Simulation summary

ordered Zn0.5Cd0.25Hg0.25Te (space group No. 121) by PBEsol+D3 (remark: doubtful: it includes the strain energy of another functional's geometry) => heat of formation -0.18 eV/atom
Al5Mo (space group No. 167), Ni_Al (next to 9 Al and 3 Mo), 1 in 40 by PET-OMat-S (machine-learned potential) => energy of substitution -0.02 eV
AlNNbTi (11-20) surface (space group No. 187), 6.0 Å film by HSE06 => theoretical band gap 0.00 eV
BaO3Sn2 (space group No. 74) by LAK => theoretical band gap 1.02 eV
ZrO2 (zirconium dioxide) (space group No. 137), Ag_Zr, 12.5% Ag by DD-r2SCANH => theoretical maximum bandgap in the neighbourhood of the Fermi energy 3.493 eV, theoretical HOMO-LUMO energy gap ΔEHL 1.782 eV, net spin magnetic moment per cell 1 μB, maximum spin magnetic moment on a single atom 0.266 μB [experiment: undoped ZrO2 (tetragonal, P42/nmc): band gap 5.78 eV (direct)]
AuCa4Mg (space group No. 216), Li_Mg, 1 in 4 by r2SCAN+D3(BJ)-ATM+SOC => DOS within ~0.4 eV of EF 0.842 states/eV per atom
Cd2BiAsO6 (space group Cmc21) by evGW0@r2SCAN => theoretical maximum bandgap in the neighbourhood of the Fermi energy 4.043 eV, theoretical HOMO-LUMO energy gap ΔEHL 4.043 eV
Po2Rb3Se2Ta (110) surface (space group No. 42), 21.2 Å film by TPSS => theoretical band gap 1.64 eV
Bi8Pd3Pt (space group No. 148), Bi_Pd^0, 24-atom cell by r2SCAN => DOS within ~0.4 eV of EF 0.453 states/eV per atom
F2MnO8P2V (space group No. 2), O_i^0, 28-atom cell by r2SCAN+rVV10 => net spin magnetic moment per cell 8 μB, maximum spin magnetic moment on a single atom 3.432 μB
S4Se4Sn3W (space group No. 8) by r2SCAN => DOS within ~0.4 eV of EF 0.362 states/eV per atom
MoTi4V (space group No. 38) by HISS => DOS within ~0.4 eV of EF 0.680 states/eV per atom
Mg3Zr2 (space group No. 166) by EAM (force field) => average volume per atom 22.6 Å^3/atom
ordered In0.2Al0.8P0.8As0.2 (11-20) surface (space group No. 160), 7.9 Å film by HSE06 => conduction band minimum below the vacuum level 4.02 eV
HfTiSSe3 (space group Pm), sheet, 1 layer by HISS+SOC (remark: doubtful: this k-mesh is coarse for a metal) => conduction band minimum below the vacuum level 5.21 eV
FePt2Ti (100) surface (space group No. 139), 3.8 Å film by PBEsol (remark: doubtful) => DOS within ~0.2 eV of EF 0.979 states/eV per atom, spin polarisation near the Fermi level -41.82 %, maximum spin magnetic moment on a single atom 2.734 μB
MgLa2GeO6 (space group R-3), Ca substituting for La, 1 in 8 by MACE-MPA-0 (machine-learned potential) => energy of substitution 1.92 eV
Al3Au2Hf2RhZr (space group No. 38), Hf_Al^0 (site 2 of 2), 36-atom cell, from the pure elements by rev-vdW-DF2 (remark: doubtful: it includes the strain energy of another functional's geometry) => formation energy 1.19 eV
As3Ge3Sc10 (space group No. 189), V_Sc^0 (next to 3 As, 2 Ge and 10 Sc), 32-atom cell by PBEsol => DOS within ~0.4 eV of EF 0.769 states/eV per atom
Ge2SrZn2 (100) surface (space group No. 129), 8.7 Å film by PBEsol => theoretical band gap 0.00 eV [experiment: bulk Ge2SrZn2 (I4/mmm): band gap 0 eV (metallic, no gap)]
ordered WSnS3.5Se0.5 (space group No. 8), Sn_W^0, 36-atom cell, from the pure elements by HSE06 (remark: doubtful: it includes the strain energy of another functional's geometry) => formation energy 0.30 eV
ordered Zr2.5Ti0.5Zn2 (110) surface (space group No. 123), 4.6 Å film by HSE12 (remark: doubtful: it includes the strain energy of another functional's geometry) => E_surf 1.81 J m⁻²
Ga2Ru8TaZr5 (space group No. 10) by HSE06 (remark: doubtful: it includes the strain energy of another functional's geometry) => heat of formation -0.86 eV/atom
Cu3Zn (0001) surface (space group No. 194), 8.4 Å film by BEEF-vdW => DOS within ~0.2 eV of EF 0.443 states/eV per atom
AgAu2Mn (space group No. 119) by SevenNet-l3i5 (machine-learned potential) => lowest zone-center optical phonon frequency (negative if imaginary) 60.83 cm⁻¹
1T-tantalum(IV) sulfide, sheet, 3 layers by r2SCAN+D3(BJ) => DOS within ~0.2 eV of EF 0.515 states/eV per atom
Bi2NaNbO6 (010) surface (space group No. 14), 9.1 Å film by GAM => theoretical smallest direct gap 2.435 eV
TeTi2 (space group No. 139), Pb_Ti, 1 in 18 by r2SCAN => DOS within ~0.4 eV of EF 0.872 states/eV per atom
SnSi8C (space group Cm), neutral Si vacancy (site 7 of 8), 30-atom cell by PBEsol => DOS within ~0.4 eV of EF 0.288 states/eV per atom
Co2Ge2Lu (space group No. 139) by PBEsol+DMFT => maximum dynamically screened moment of a d shell in the paramagnetic state 0.178 μB, largest unscreened (instantaneous) d-shell local moment 1.401 μB, quasiparticle mass enhancement 1.325
Ag4In2Zn (space group No. 12) by MACE-MPA-0 (machine-learned potential) => Hill-averaged shear modulus GH 16.17 GPa, VRH Young's modulus 44.49 GPa, ν (Hill average) 0.375, longitudinal wave velocity of the polycrystalline aggregate 3.074 km/s, vt (polycrystal) 1.373 km/s, θD from the mean sound velocity 169.7 K
FePt2Ni2 (space group R3m), (11-20) surface, 8.0 Å film by optB88-vdW => DOS within ~0.2 eV of EF 1.374 states/eV per atom, spin polarisation near the Fermi level -65.02 %, maximum spin magnetic moment on a single atom 3.134 μB